First-principles data

Compound	Space group	System	experimental value	Functional	Remark	Atomic volume [Å^3/atom]
Sr2PdPtBi2	Pc	-	-	DFT (r2SCAN)	-	28.7
SrRuCdH6	R3m	-	-	PBE0	-	11.2
PbGe	Imm2	-	-	DFT (PBEsol)	-	31.4
Rb2LiIrI2Br4	C2/m	-	-	DFT (r2SCAN)	-	33.6
Sc4AgAl3	Pmmm	-	-	DFT (r2SCAN)	-	19.5
MnPtO4	I4_1md	-	-	DFT (PBEsol)	not the ground state	10.0
LiHBrI	Pm	-	-	PET-MAD-S 1.6 (machine-learned potential)	-	28.9
ZrPd2Sn	Fm-3m	-	-	DFT-LDA	-	17.2
rubidium iodate	Pmn2_1	-	RbIO3 (Pm-3m): volume 18.47 Å³/atom (diffraction)	DFT (r2SCAN)	-	18.5
Al2BPAs2	P3m1	at 3 GPa	-	DFT (PBEsol)	-	18.4
SrN6	Fddd	at 5 GPa	-	hybrid DFT (HSE06)	-	13.6
HfSi3C4	P-4m2	-	-	GFN1-xTB (tight binding)	-	12.5
ZrNbZn6	P4/mmm	-	-	PET-OMat-S (machine-learned potential)	-	16.1
Ba3SrCa2F6	C2/m	-	-	hybrid DFT (HSE06)	-	27.2
TaTiPd2Cu2Al2	P-4m2	-	-	DFT (PBEsol)	-	14.3
CaMgH2N2	Pnnm	-	-	PET-OMat-S (machine-learned potential)	-	9.6